Simulation summary

Crystal  Space group  Case  Functional  Remark  Result  experimental value
perovskite potassium trifluorocobaltate(II)  -  -  MS2  the highest polar mode's  νTO(Γ) 430 cm⁻¹  -
Mg2Cu  Fddd  structure from r2SCAN relaxation  RPA  -  cohesive energy 2.10 eV per atom  -
Fe2CoGa  F-43m  -  PBE+D3  -  average volume per atom 11 Å^3/atom  Fe2CoGa (Fm-3m): volume = 11.99 Å³/atom (diffraction)
RbOs2O6 β-pyrochlore  -  -  PBE  -  computed energy gap 0.0 eV  band gap = 0 eV (a metal, no gap)
B3 beryllium telluride  -  -  revTPSS  -  average volume per atom 23 Å^3/atom  -
Ni3Sn-type lanthanum trialuminide  P63/mmc  -  r²SCAN+D3  -  heat of formation -0.5 eV per atom  formation enthalpy = -176 kJ/mol (powder, direct calorimetry)
Ba3V4O13  C2/c  -  r²SCAN  -  heat of formation -3.0 eV per atom  -
NdPt2  Fd-3m  -  HSE06  -  length of lattice vector a 7.738 angstrom  a = 7.694 Å (C15 Cu2Mg type)